FeTeS in Pmn2_1
functional: DFT-HSE06
calculated band gap E_g: 1.20 eV

ReW2, (001) slab, film thickness ~13 Å, {110}-oriented with respect to the parent cubic axes, Nb in place of the outermost W
functional: DFT-PBEsol
electron work function: 4.77 eV

Cd4SeSTe2 in Pm
functional: SevenNet-0 (machine-learned potential)
Cd2SeTe–Cd2STe mixing energy (P3m1 endmembers as reference): -0.999 meV/atom

MoHfN2 in P-6m2, (11-20) slab, thickness t = 7.4 Å
functional: DFT-PBE
remark: doubtful: it includes the strain energy of another functional's geometry
γ_surf: 1.48 J/m2

Ni3Hf in P6_3/mmc, (0001) slab, thickness t = 12.9 Å
functional: DFT-PBE
γ_surf: 1.99 J/m2

hcp Ni in P63/mmc
functional: DFT (LDA)
cell volume per atom: 10.1 Å³/atom
lab value: Ni (Fm-3m): volume 10.94 Å³/atom (293 K, diffraction)

Nb2CS2, sheet
functional: DFT (LDA)
density of states within about 0.4 eV of the Fermi energy: 0.273 states/eV per atom

Ga2Al2Sb3As in Fmm2
functional: DFT-PBEsol
cell volume per atom: 27.3 Å³/atom